Calculated properties

With HSE06, we obtain for Cu$_2$In (space group Fd-3m) a density of states within about 0.2 eV of the Fermi level of 0.170 states/eV per atom.
Calculations on PrMnSi (space group P4/nmm) with PBEsol+SOC (remark: doubtful) yield a density of states within about 0.2 eV of the Fermi level of 2.737 states/eV per atom, a largest spin moment on one atom of 1.890 μB and a largest orbital moment on one atom, in size of 1.342 μB. Experimentally, PrMnSi (Pmmn) has an ordered moment of 2.86 μB (for Mn, 2 K, neutron powder diffraction).
With rev-vdW-DF2, we obtain for V3Au2 (space group I4/mmm) a density of states within about 0.2 eV of the Fermi level of 0.782 states/eV per atom.
Calculations on La$_2$Ru$_4$ZnSi$_3$ (space group P-4m2) with r2SCAN yield a density of states within about 0.2 eV of the Fermi level of 0.421 states/eV per atom.
Calculations on ZrTaC (space group C2/m) with LDA yield a density of states within about 0.2 eV of the Fermi level of 0.590 states/eV per atom.
With HSE06, we obtain for Cu$_3$Sn (space group P6$_3$/mmc) (-2% biaxial strain parallel to (0001)) (remark: doubtful) a density of states within about 0.2 eV of the Fermi level of 0.174 states/eV per atom and an energy relative to the unstrained cell of 6.584 meV/atom.
Calculations on CaVB$_4$ (space group P6/mmm) with r2SCAN yield a density of states within about 0.2 eV of the Fermi level of 0.393 states/eV per atom, a Drude plasma energy (mean over directions) of 4.139 eV, a Drude plasma energy (in the basal plane) of 4.621 eV, a Drude plasma energy (along c) of 2.947 eV, a resistivity times mean free path, ρλ (mean over directions) of 12.00 10⁻¹⁶ Ω m² and a resistivity times mean free path, ρλ (in the basal plane) of 10.07 10⁻¹⁶ Ω m².
With HSE06, we obtain for Ag$_4$Zn$_2$InGa (space group Cmmm) a density of states within about 0.2 eV of the Fermi level of 0.238 states/eV per atom.
Calculations on AuAlF6 (space group R-3) (on the lattice of CuAlF6) with PBEsol (remark: doubtful: a missing or small moment may come from starting with too little spin, or none) yield a density of states within about 0.2 eV of the Fermi level of 1.334 states/eV per atom.
With r2SCAN+rVV10, we obtain for Lu$_2$ScInO (space group P4/mmm) a density of states within about 0.2 eV of the Fermi level of 0.666 states/eV per atom.
With HSE12s, we obtain for In$_7$Zn$_2$ (space group P-31m) (at the lattice parameters of In$_7$Pb$_2$) (remark: doubtful) a density of states within about 0.2 eV of the Fermi level of 0.517 states/eV per atom.
Calculations on Y$_3$InO (space group Pm-3m) (at the lattice parameters of Y$_3$AlO) with PBEsol yield a density of states within about 0.2 eV of the Fermi level of 0.518 states/eV per atom.
With PBEsol, we obtain for MgPt$_6$Pd (space group Fm-3m) (remark: doubtful) a density of states within about 0.2 eV of the Fermi level of 1.000 states/eV per atom.
With WC, we obtain for Cr3Si-type Nb$_3$Rh (+2% biaxial strain parallel to (111)) a density of states within about 0.2 eV of the Fermi level of 0.814 states/eV per atom, an energy relative to the unstrained cell of 11.14 meV/atom and a mean in-plane stress, positive in tension of 5.239 GPa.
With HSE12s, we obtain for CuAl7 (space group Pmmm) (remark: doubtful) a density of states within about 0.2 eV of the Fermi level of 0.294 states/eV per atom.
With r2SCAN, we obtain for In2Au4AsBi (space group Fmmm) (on the lattice of In2Au4SbBi) (remark: doubtful) a density of states within about 0.2 eV of the Fermi level of 0.466 states/eV per atom.
With r2SCAN, we obtain for Sr$_2$RhAg (space group P4/mmm) (remark: doubtful) a density of states within about 0.2 eV of the Fermi level of 0.264 states/eV per atom.
With PBEsol, we obtain for NbAgCo$_3$Ni (space group R3m) (+0.75% biaxial strain parallel to (0001)) a density of states within about 0.2 eV of the Fermi level of 1.092 states/eV per atom, a spin polarisation near the Fermi level of -44.74 %, a largest spin moment on one atom of 0.870 μB, an energy relative to the unstrained cell of 1.955 meV/atom and a mean in-plane stress, positive in tension of 3.176 GPa.
With TM, we obtain for HfAsN (space group P4/nmm) a density of states within about 0.2 eV of the Fermi level of 0.094 states/eV per atom.
Calculations on SrZn2Ga3 (space group P6/mmm) with WC yield a density of states within about 0.2 eV of the Fermi level of 0.345 states/eV per atom.
Calculations on WZrS$_2$Se$_2$ (space group P3m1) with r2SCAN yield a density of states within about 0.2 eV of the Fermi level of 0.279 states/eV per atom.
Calculations on BaAg$_2$Sn$_2$ (space group I4/mmm) (-0.75% biaxial strain parallel to (100)) with optB88-vdW yield a density of states within about 0.2 eV of the Fermi level of 0.383 states/eV per atom, an energy relative to the unstrained cell of 0.885 meV/atom and a mean in-plane stress, positive in tension of -0.702 GPa.
Calculations on Mg$_3$Pt$_2$Ag (space group P4/mmm) with BEEF-vdW yield a density of states within about 0.2 eV of the Fermi level of 0.319 states/eV per atom.
With PBEsol, we obtain for SrCa$_2$Ga$_4$ (space group Immm) (+3.6% biaxial (001) strain at constant perpendicular cell length) a density of states within about 0.2 eV of the Fermi level of 0.607 states/eV per atom, an energy relative to the unstrained cell of 19.04 meV/atom and a mean in-plane stress, positive in tension of 2.966 GPa.
Calculations on LaCd$_2$SnGe (space group I4mm) (at the lattice parameters of LaAg$_2$SnGe) with HISS yield a density of states within about 0.2 eV of the Fermi level of 0.321 states/eV per atom.
Calculations on GeSbTe$_3$ (space group R3m) (uniaxial strain ∥ [1-100]: -2.4%) with vdW-DF3-opt1 yield a density of states within about 0.2 eV of the Fermi level of 0.546 states/eV per atom, an energy relative to the unstrained cell of 1.494 meV/atom and a uniaxial stress, positive in tension of -0.534 GPa.
With LDA, we obtain for Nb$_2$V$_3$Fe (space group R-3m) (+3% biaxial strain parallel to (0001)) a density of states within about 0.2 eV of the Fermi level of 0.959 states/eV per atom.
With r2SCAN, we obtain for TaIr$_2$B$_4$ (space group Immm) a density of states within about 0.2 eV of the Fermi level of 0.174 states/eV per atom.
Calculations on Rh$_2$GaGe (space group Fm-3m) with PBEsol yield a density of states within about 0.2 eV of the Fermi level of 0.926 states/eV per atom, a mean Fermi velocity of 2.801 10⁵ m/s, an elastic constant C11 of 178.2 GPa, an elastic constant C12 of 218.0 GPa and an elastic constant C44 of 49.59 GPa.
With PBEsol, we obtain for CuSn$_4$ (space group Ccce) a density of states within about 0.2 eV of the Fermi level of 0.430 states/eV per atom, a shear modulus (Hill average) of 17.63 GPa, a Young's modulus (Hill average) of 48.27 GPa, a Poisson's ratio (Hill average) of 0.369, a longitudinal speed of sound in a polycrystal of 3.331 km/s and a transverse speed of sound in a polycrystal of 1.517 km/s.
Calculations on Pt3Sn (space group P63/mmc) (on the lattice of Ni3Sn) with HSE06 (remark: doubtful) yield a density of states within about 0.2 eV of the Fermi level of 0.227 states/eV per atom.
With HSE12, we obtain for TiZrTaSe$_6$ (space group P3m1) (+1.5% biaxial (0001) strain at constant perpendicular cell length) a density of states within about 0.2 eV of the Fermi level of 0.281 states/eV per atom.